First-principles data

Task: estimate the optB88-vdW result for tetragonal lithium selenogallate in P-4m2.
Answer: V/N 23 Å³ per atom
Measurements on LiGaSe2 (Pna21) find a volume of 22.98 Å³/atom (diffraction).

Q: What does DFT-PBE give for FeTi in Pm-3m?
A: The V/N is 13 Å³ per atom.
As measured, it has a volume of 13.18 Å³/atom (diffraction).

Q: What does PBE+D3(BJ) give for orthorhombic BiSbS2I2 in Pmc21?
A: The V/N is 29 Å³ per atom.

Task: estimate the PET-OMat-S (machine-learned potential) result for tetragonal AlBP2 in P-4m2.
Answer: V/N 16 Å³ per atom

Task: estimate the PBE+D3(BJ) result for hexagonal tungsten disulphide in P63/mmc.
Answer: V/N 17 Å³ per atom
In experiments on WS2 (P63/mmc), the volume is 17.68 Å³/atom (diffraction).

Task: estimate the DFT-PBEsol result for tetragonal InGaAl2N4 in I-4.
Answer: V/N 12 Å³ per atom

Task: estimate the DFT-r2SCAN result for wurtzite indium(III) arsenide in P63mc.
Answer: V/N 28 Å³ per atom
In experiments on InAs (F-43m), the volume is 27.79 Å³/atom (diffraction).

Task: estimate the PET-OMAD-S (machine-learned potential) result for monoclinic Sc2Al3GaN6 in Cm.
Answer: V/N 10 Å³ per atom

Task: estimate the DFT-PBEsol result for monoclinic HfZr2Ti3N6 in C2/m.
Answer: V/N 11 Å³ per atom

Q: What does PET-OMat-S (machine-learned potential) give for monoclinic InGa4Al3Sb4As4 in Pm?
A: The V/N is 28 Å³ per atom.

Task: estimate the PET-MAD-S 1.6 (machine-learned potential) result for orthorhombic In2Ga6As6BiP in Imm2.
Answer: V/N 25 Å³ per atom

Q: What does DFT-PBE give for monoclinic Cs2K2Ag2SbBi in Pm?
A: The V/N is 41 Å³ per atom.

Q: What does DFT-PBE give for Nb2W4Mo in Fmm2?
A: The V/N is 17 Å³ per atom.

Q: What does SevenNet-0 (machine-learned potential) give for tetragonal CaB2C2 in I4/mcm?
A: The V/N is 11 Å³ per atom.

Q: What does PBEsol+D3(BJ) give for cubic ordered Mg0.25Zn0.75O in P-43m?
A: The V/N is 12 Å³ per atom.

Task: estimate the DFT-PBE result for tetragonal CdFeO2 in I4122.
Answer: V/N 14 Å³ per atom

Q: What does MACE-MPA-0+D3(BJ) (machine-learned potential) give for orthorhombic ordered Sc0.6Al0.4N in Immm?
A: The V/N is 10 Å³ per atom.

Q: What does PET-OMat-S (machine-learned potential) give for orthorhombic Ni2GaAs in Pmc21?
A: The V/N is 14 Å³ per atom.

Task: estimate the DFT-r2SCAN result for tetragonal AlIn2GaP4 in P-42m.
Answer: V/N 23 Å³ per atom

Q: What does MACE-MPA-0 (machine-learned potential) give for cubic Cu3Pt in Pm-3m?
A: The V/N is 13 Å³ per atom.

Q: What does DFT-PBEsol give for hexagonal PtTe in P63/mmc?
A: The V/N is 21 Å³ per atom.
In the lab, it shows a volume of 19.93 Å³/atom (diffraction).

Q: What does PET-OMat-S (machine-learned potential) give for gallium antimonide?
A: The V/N is 30 Å³ per atom.

Q: What does PET-MAD-S 1.6 (machine-learned potential) give for monoclinic Cu4BiAs2PS4 in Pm?
A: The V/N is 20 Å³ per atom.

Task: estimate the DFT-PBE result for Si3Ge in P3m1.
Answer: V/N 21 Å³ per atom